Simulation summary

Calculations on a Cd dopant on a Zn site in ZrCo₂Zn (P4/mmm, tetragonal) (1 in 8) with r²SCAN yield a unit cell dimension a of 4.053 Å, a lattice parameter c of 3.292 Å, a mean distance between the dopant and its 12 nearest neighbours of 2.748 Å and a relative change in mean atomic volume of 1.343 %.
Calculations on HfTi₂C₃ (I4/mmm, tetragonal) with r²SCAN yield a unit cell dimension a of 3.152 Å and a lattice parameter c of 13.29 Å.
Calculations on NaNpCO₅ (Pmn2₁, orthorhombic) with GGA-PBEsol yield a unit cell dimension a of 4.865 Å, a b of 4.333 Å, a lattice parameter c of 10.90 Å, a crystal density of 5.087 g/cc, a ⟨dNN⟩ of 1.624 Å and a closest atom–atom distance of 1.276 Å. Experimentally, it has a = 4.856, b = 4.368, c = 10.68 Å (diffraction, on the paper's own axes).
Calculations on Sc₃GaAl₂N₆ (P3m1, trigonal) with r²SCAN yield a unit cell dimension a of 3.309 Å and a lattice parameter c of 15.84 Å.
Calculations on Ti₄CuGaN₂ (P6̄m2, hexagonal) with r²SCAN yield a unit cell dimension a of 2.985 Å and a lattice parameter c of 13.11 Å.
Calculations on MnFeSi4 (P4/mmm) with r²SCAN yield a unit cell dimension a of 2.714 Å and a lattice parameter c of 10.21 Å.
With r²SCAN, we obtain for a Cu dopant on a Ni site in NiRhF₆ (R3̄, rhombohedral) (1 in 4) a unit cell dimension a of 4.898 Å, a lattice parameter c of 13.47 Å, a mean distance between the dopant and its 6 nearest neighbours of 1.948 Å and a relative change in mean atomic volume of -0.758 %.
Calculations on a Ta dopant on an Yb site in YbHg₂ (P6/mmm, hexagonal) (1 in 12) with r²SCAN yield a unit cell dimension a of 4.889 Å, a lattice parameter c of 3.445 Å, a mean distance between the dopant and its 14 nearest neighbours of 3.242 Å and a relative change in mean atomic volume of -2.168 %.
Calculations on a Ga dopant on a Zn site in Mg₃Cd₂ZnS₆ (P3m1, trigonal) (1 in 4) with r²SCAN yield a unit cell dimension a of 4.048 Å, a lattice parameter c of 19.65 Å, a mean distance between the dopant and its 4 nearest neighbours of 2.476 Å and a relative change in mean atomic volume of 0.803 %.
Calculations on a Sr dopant on a Ca site in brownmillerite dicalcium aluminate (1 in 8) with r²SCAN yield a unit cell dimension a of 14.47 Å, a b of 5.417 Å, a lattice parameter c of 5.249 Å, a mean distance between the dopant and its 7 nearest neighbours of 2.514 Å and a relative change in mean atomic volume of 1.321 %.
With r²SCAN, we obtain for a Cd dopant on an Ag site (site 1 of 2) in Ag₂HgGeTe₄ (I4̄, tetragonal) (1 in 8) a unit cell dimension a of 6.455 Å, a lattice parameter c of 12.57 Å, a mean distance between the dopant and its 4 nearest neighbours of 2.842 Å and a relative change in mean atomic volume of 1.255 %.
Calculations on a Ca dopant on a Mg site in MgIrNiGa (F4̄3m, cubic) (25% Ca) with r²SCAN yield a unit cell dimension a of 6.068 Å, a mean distance between the dopant and its 8 nearest neighbours of 2.716 Å and a relative change in mean atomic volume of 4.066 %.